| crystal | symmetry | system | method | remark | result | lab value |
|---|---|---|---|---|---|---|
| Ba2FeNbO6 | Fm-3m | - | r2SCAN meta-GGA | - | heat of formation -2.85 eV/atom | - |
| monoclinic Cu3In2AlO6 | C2/m | ε = +2% along [100], all other strain components zero | GGA-PBEsol | - | strain energy Es 5.461 meV atom⁻¹; uniaxial stress (tension positive) 7.311 GPa | - |
| rhombohedral InGaO3 | R32 | +2% (0001) biaxial strain | PET-MAD-S 1.6 (machine-learned potential) | - | atomic volume 11.4 Å3/atom | unstrained InGaO3 (P63/mmc): volume = 11.42 Å³/atom (diffraction) |
| orthorhombic Ag2CuSn | Pmm2 | - | DFT-LDA | - | bulk modulus K 121 GPa | - |
| trigonal Ga3P2Sb | P3m1 | - | PBE+D3(BJ) | doubtful: the k-mesh, or the interpolation on it, may be too coarse | Hill shear modulus 29.87 GPa; modulus of elasticity (Hill average) 78.39 GPa; C11 108.8 GPa; C12 61.87 GPa; Poisson's ratio νH in the Hill approximation 0.312; estimated Vickers hardness (empirical correlation) 4.510 GPa | - |
| cubic SrTiO3 | Pm-3m | -1.5% biaxial strain in the (001) plane | MACE-MPA-0 (machine-learned potential) | - | strain energy Es 6.305 meV atom⁻¹; direction-averaged in-plane stress σip (positive for tension) -5.659 GPa | - |
| manganese aluminium boride MAB phase | - | - | SevenNet-l3i5 (machine-learned potential) | - | heat of formation -0.51 eV/atom | - |
| hexagonal AlBN2 | P-6m2 | - | HSE06 hybrid DFT | - | calculated minimum direct energy gap 3.493 eV | - |
| orthorhombic Nb2CuAl | Pmmm | +1% (001) biaxial strain | DFT-LDA | - | density of electronic states g(E) within roughly 0.2 eV on either side of the Fermi level 0.696 states/eV per atom | - |
| hexagonal CaZn5 | P6/mmm | - | DFT-LDA | - | atomic volume 15.9 Å3/atom | - |
| cubic lutetium dihydride | - | - | SevenNet-l3i5 (machine-learned potential) | - | minimum optical phonon frequency ω_min at the Γ point (imaginary modes negative) 869.3 cm⁻¹ | - |
| monoclinic SiGe | P2_1/m | +2% (001) biaxial strain | Tersoff (force field) | without LO-TO splitting | highest Γ-point phonon frequency 500 cm⁻¹ | Si0.5Ge0.5 (diamond-type random alloy, Fd-3m): highest zone-centre phonon = 490 cm⁻¹ (film, 300 K, Raman scattering) |
| HfZr3O8 | P-42m | - | GGA-PBEsol | - | εs 54.1 | - |
| ZnSiPSb | I212121 | - | GGA-PBEsol | - | conduction-band effective mass 0.14 mₑ | - |
| HfZrS4 | - | sheet, -3% biaxial strain in its plane | PBE0@PBE | - | E_vac − E_CBM 4.61 eV | - |
| rhombohedral Pb3Si7 | R3m | - | PET-MAD-S 1.6 (machine-learned potential) | - | minimum optical phonon frequency ω_min at the Γ point (imaginary modes negative) 31.89 cm⁻¹ | - |
| KNaBeF4 | P63 | - | GGA-PBEsol | doubtful | hole effective mass (harmonic mean over directions) 5.744 mₑ | - |
| monoclinic SnGe6SeTe6 | Cm | - | PET-OMat-S (machine-learned potential) | without LO-TO splitting | highest Γ-point phonon frequency 179 cm⁻¹ | - |
| rhombohedral germanium(IV) oxide (GeO2) | R32 | - | HSE06@PBE | - | calculated band gap 5.01 eV | GeO2 (rutile, P42/mnm): band gap = 4.6 eV |
| orthorhombic GaB5N4P2 | Amm2 | - | PBE+D3(BJ) | - | heat of formation -0.25 eV/atom | - |
| tetragonal PbZnZr2O6 | P4/mmm | - | GGA-PBEsol | - | ρ 6.601 g/cm^3; mean nearest-neighbour distance 2.223 Å; length of lattice vector a 5.811 Å; length of lattice vector c 4.105 Å; average distance from the Zn site to its 12 nearest neighbors 2.897 Å | - |
| CuAu-ordered GaAlAs2 | P-4m2 | - | HSE06@PBE | - | calculated band gap 1.55 eV | - |
| trigonal EuGeN2 | P3m1 | under biaxial strain of +2% in the (0001) plane, other dimensions fixed | GGA-PBEsol | - | density of electronic states g(E) within roughly 0.2 eV on either side of the Fermi level 0.941 states/eV per atom; mean Fermi speed 0.917 10⁵ m/s; spin polarisation of the electronic states near the Fermi level 87.95 %; largest on-site spin moment 6.370 μ_B; strain energy Es 6.264 meV atom⁻¹; direction-averaged in-plane stress σip (positive for tension) 3.243 GPa | - |
| tetragonal GeSi4C5 | I-4m2 | +2.4% (001) biaxial strain | DFT-LDA | - | atomic volume 10.9 Å3/atom | - |